Calculated properties

At the DFT (PBEsol) level, CdMgCs$_{2}$Br$_{6}$ in P-6m2 (2 + 2 superlattice) shows a calculated electronic band gap of 3.17 eV.
According to DFT (PBE), Pb2Sn2S2TeSe in Pm (2 + 2 superlattice) has a formation energy of -0.43 eV/atom.
According to PBE+D3(BJ), an ultrathin sheet of SnS$_{2}$ (two layers, turned 180°, S over a deeper S) has a lattice parameter along the a axis of 3.659 Å, a mean distance to the closest neighbouring atom of 2.580 Å, a distance between the outermost atomic planes of 8.820 Å and a vertical separation of the two layer centers of 5.856 Å.
At the DFT (PBEsol) level, AuAg in P4/mmm (1 + 1 superlattice) shows a volume per atom of 16.8 Å³/atom.
According to GFN1-xTB (tight binding), Sn6SiGe in P-4m2 (3 + 3 superlattice) has a volume per atom of 30.8 Å³/atom.
According to DFT (PBEsol), MoO3 in P4/nmm has a volume per atom of 14.0 Å³/atom. When MoO3 (Pnma) is measured, the volume is 12.69 Å³/atom (diffraction).
At the hybrid DFT (HSE06) level, an ultrathin sheet of Bi$_{2}$SeTe$_{2}$ (two layers, turned 180°, Te over Bi) shows a calculated electronic band gap of 0.90 eV.
At the DFT (PBE) level, an ultrathin sheet of HfSTe (two layers, turned 180°, S over Hf) shows a density of electronic states g(E) within roughly 0.2 eV on either side of the Fermi level of 0.292 states/eV per atom.
According to GW (G0W0 from PBEsol), ordered W$_{0.5}$Mo$_{0.5}$Se$_{2}$ in P-6m2 has a calculated electronic band gap of 1.15 eV. Experimentally, W0.5Mo0.5Se2 (monolayer, P63/mmc) has an optical gap of 1.65 eV (monolayer, 12 K, photoluminescence).
At the BLYP+D3(BJ) level, a sheet of In2SeS (two layers, parallel, S over a hollow) shows a calculated electronic band gap of 0.96 eV.
At the WC level, BiBa$_{4}$Sb in I4mm (1 + 1 superlattice) shows a B$_{0}$ of 29 GPa.
According to PET-OMAD-S (machine-learned potential), Cd$_{2}$Pb$_{2}$Se$_{2}$TeS in Pm (1 + 1 superlattice) has a modulus of rigidity (Hill average) of 14.51 GPa, a Hill Young's modulus E$_{H}$ of 39.40 GPa, a Voigt-Reuss-Hill Poisson ratio ν$_{VRH}$ of 0.357, a longitudinal wave speed c$_{L}$ in a polycrystal of 2.924 km/s, a transverse elastic wave velocity in the polycrystal of 1.378 km/s and an elastic Debye temperature θ$_{D}$ of 155.9 K.
According to PET-OMat-S (machine-learned potential), TiAlW4 in Cmmm (1 + 1 superlattice) has a B$_{0}$ of 216 GPa.
According to DFT (PBE), HfNbVTiSi8 in Cm (1 + 1 superlattice) has a density of electronic states g(E) within roughly 0.4 eV on either side of the Fermi level of 0.453 states/eV per atom.
According to optB88-vdW, ZrWSSe3 in P-3m1 (2 + 2 superlattice) (remark: doubtful: it includes the strain energy of another functional's geometry) has a formation energy of -0.94 eV/atom.
At the DFT-LDA level, WS$_{2}$ in P6$_{3}$/mmc shows a hole eff. mass (directional harmonic avg.) of 0.637 m₀. In the lab, WS2 (single layer, P63/mmc) shows a hole mass of 0.4 m_e (monolayer, film, 110 K, ARPES).
At the DFT (PBE) level, Nb$_{3}$TaC$_{2}$N$_{2}$ in Pmm2 (2 + 2 superlattice) shows a mean separation ⟨d⟩ between carbon and its 6 closest neighbors of 2.231 Å.
According to LAK, Au$_{4}$Pt in R-3m has a density of electronic states g(E) within roughly 0.4 eV on either side of the Fermi level of 0.326 states/eV per atom.
According to hybrid DFT (HSE06), a sheet of BN (remark: doubtful: the step to a band edge, which was taken from another method's bands, may not hold here) has a valence band maximum below the vacuum level of 6.59 eV.
According to MS2, monoclinic ordered Sn0.5Ge0.5Te0.25S0.25Se0.5 in No. 6 (3/3 SL) (remark: doubtful: the gap is so narrow that the bands may be inverted) has an electron effective mass of 0.26 m₀.
At the GW (G0W0 from PBE) level, Li$_{2}$NaRbSe$_{4}$ in P-6m2 (1 + 1 superlattice) shows a calculated electronic band gap of 1.66 eV.
According to MACE-MPA-0+D3(BJ) (machine-learned potential), an ultrathin sheet of BiSbSeTe$_{2}$ (two layers, turned 180°, Te over Se) has an adhesion energy between the two layers of 0.433 J/m^2.
At the DFT (PBEsol) level, MoNbS$_{4}$ in P-6m2 (remark: doubtful) shows a density of electronic states g(E) within roughly 0.4 eV on either side of the Fermi level of 0.359 states/eV per atom.
According to DFT (PBE), PdPtFe$_{2}$ in Pmmm has a net magnetic moment μ of 1.61 μB per atom.